First-principles data

Ca2YAgSe4 (P2/m) by LDA -> ΔHf -1.6 eV per atom
Sn2Si5C2Ge5 (P1), neutral Ge-on-Sn antisite (next to 4 Ge), 28-atom cell by LDA -> DOS within ~0.4 eV of EF 0.108 states/eV per atom
1T-VSe2 (P-3m1), Bi_Se, 1 in 18 by r²SCAN+D3(BJ) (remark: doubtful: the cells may differ in a second way, such as a distortion that only some of them made, so their differences needn't come from the stated change) -> DOS within ~0.4 eV of EF 0.453 states/eV per atom, spin polarization P close to the Fermi level 57.62 %, net spin magnetic moment per cell 11.09 μ_B, largest atomic spin magnetic moment 1.486 μ_B
Mg2AgGaSe4 (I-42m), (100) face, 11.9 Å film by HSE06 -> calculated band gap Eg 1.9 eV
L21 ScPd2In, (110) face, 9.2 Å film by rVV10 -> DOS within ~0.2 eV of EF 0.535 states/eV per atom
GaAl5P6 (P31m), neutral Vac_Al (site 1 of 2), 36-atom cell, from the pure elements by LDA (remark: doubtful: it includes the strain energy of another functional's geometry) -> formation energy E_f 5.2 eV
Na2CdGeO4 (I-4) by r²SCAN -> me* 0.37 mₑ
ordered MoS0.5SeTe0.5 (Cm), 2D sheet, 2 layers by HSE06+D3 -> average nearest-neighbour interatomic distance 2.473 Å, distance between the outermost atomic planes 10.35 Å, average layer-to-layer distance 6.781 Å
Ba3La6Co2Cu (P-31m) by PET-OMat-S (machine-learned potential) -> volume 38 A^3/atom
Sc2CuS (Cmcm) by optB88-vdW -> DOS within ~0.2 eV of EF 0.557 states/eV per atom
AgGaBr2I2 (P1) by HSE06 -> calculated largest Eg near the Fermi energy 3.692 eV, calculated occupied-unoccupied gap 3.692 eV
TaFePt2 (I4/mmm), (100) face, 7.7 Å film by PBEsol -> DOS within ~0.2 eV of EF 0.973 states/eV per atom, spin polarization P close to the Fermi level -13.06 %, largest atomic spin magnetic moment 2.882 μ_B
BaAuIn2Ge (I4mm), (100) face, 4.7 Å film by LDA -> DOS within ~0.2 eV of EF 0.512 states/eV per atom
triclinic CuWO4, (110) face, 6.9 Å film by r²SCAN (remark: not the ground state) -> magnetization M 0.2 μ_B/atom
TiTaB3 (Cmcm), (001) face, 10.7 Å film by optB88-vdW -> DOS within ~0.2 eV of EF 0.304 states/eV per atom
Ca4IrO6 (R-3c) by rev-vdW-DF2 -> largest atomic spin magnetic moment 0.573 μ_B [experiment: ordered moment = 0.42 μB (for Ir, 4 K, neutron powder diffraction)]
PdAuAgIn (I-4m2) by PBEsol -> ΔHf -0.3 eV per atom
SrCa2Mg9 (R-3m), neutral Vac_Mg (site 3 of 3), 48-atom cell, from the pure elements by WC (remark: doubtful: it includes the strain energy of another functional's geometry) -> formation energy E_f 1.0 eV
La3InO3 (C2/m) by HISS+SOC (remark: doubtful) -> DOS within ~0.4 eV of EF 0.144 states/eV per atom
Pt5Cu7 (C2/m), (010) face, 4.0 Å film by PET-OMat-S (machine-learned potential) -> specific surface energy 1.7 J m⁻²
Hf2Ge (I4/mcm), Au_Hf, 1 in 16 by PBEsol -> DOS within ~0.4 eV of EF 0.550 states/eV per atom
Ag3Cu4 (I4/mmm), (100) face, 5.7 Å film by HSE06 (remark: doubtful: it includes the strain energy of another functional's geometry) -> specific surface energy 1.1 J m⁻²
Nb2Mn3Ge (P63/mmc), Ta_Nb, 1 in 12 by r²SCAN -> a 4.922 Å, c-axis length 8.017 Å, mean dopant–neighbour distance over the 16 closest atoms 2.904 Å, per-atom volume change ΔV/V0 -0.168 %
BaZnP2O7 (P-1), Lu substituting for Ba, 1 in 4 by r²SCAN -> substitution energy E_sub 2.6 eV
Y3Zn2Al3 (Cmcm), (110) face, 8.1 Å film by r²SCAN+D3(BJ)-ATM -> WF 3.3 eV
La5Ag4Sn (P4/mmm), (101) face, 14.6 Å film by r²SCAN -> average nearest-neighbour interatomic distance 3.156 Å, height difference between the highest and lowest nuclei in the film 13.90 Å, smallest interatomic separation 2.848 Å
WTa4Nb2 (Cm) by PBEsol -> volume 17 A^3/atom
CaCuSn (P4/nmm), Mn_Cu, 1 in 8 by MACE-MPA-0 (machine-learned potential) -> substitution energy E_sub 0.5 eV
K2CuIrH6 (P-3m1), neutral Vac_Ir, 60-atom cell by LDA (remark: doubtful: the moment doesn't fit the electron count, so bands are partly filled on this k-mesh) -> calculated largest Eg near the Fermi energy 1.472 eV, calculated occupied-unoccupied gap 0.000 eV
InGa4AlAs3N3 (P1) by PET-MAD-S 1.6 (machine-learned potential) -> K0 105 GPa
GeO2 (Ima2), Bi_Ge, 1 in 12 by r²SCAN -> calculated largest Eg near the Fermi energy 2.631 eV, calculated occupied-unoccupied gap 1.035 eV [experiment: undoped GeO2 (amorphous): optical gap = 5.63 eV]
YPt2Ge (P63/mmc), (11-20) face, 10.8 Å film by r²SCAN -> specific surface energy 1.4 J m⁻²